Within PBEsol, intermetallic Mn₂Co (P3̄m1) (remark: doubtful; without LO-TO splitting) is found to have a maximum zone-center phonon frequency (no LO-TO splitting) of 290 1/cm.
α-GeTe (R3m) (under biaxial strain of -0.5% in the (0001) plane) was studied in HSE06, where its calculated lowest direct bandgap equals 1.093 eV.
Within PET-OMAD-S (machine-learned potential), wurtzite ZnSe (under biaxial strain of -3% in the (101̄0) plane) is found to have a volume of 22 Å³/atom. Experiment gives unstrained ZnSe (P63mc) a volume of 22.39 Å³/atom (diffraction).
ordered Hf₀.₇₅Ti₀.₂₅N (I4/mmm) was studied in r2SCAN, where its DOS within ~0.2 eV of EF equals 0.345 states/eV per atom.
Within r2SCAN, zircon VScO₄ (at a pressure of 6 GPa) is found to have an ε(0) of 16.
Within BEEF-vdW, magnesium cobalt nickel oxide (Mg₄CoNiO₆) (C2/m) is found to have a magnetic moment of 0.4 Bohr magnetons per atom.
vanadium tantalum carbide (VTaC₂) (R3̄m) (in the HfTaC₂ lattice) was studied in LDA, where its DOS within ~0.2 eV of EF equals 0.490 states/eV per atom and its average band velocity magnitude at EF equals 4.169 10⁵ m/s.
Sn2STe (R-3m) was studied in PBEsol (remark: without LO-TO splitting), where its maximum zone-center phonon frequency (no LO-TO splitting) equals 212 1/cm.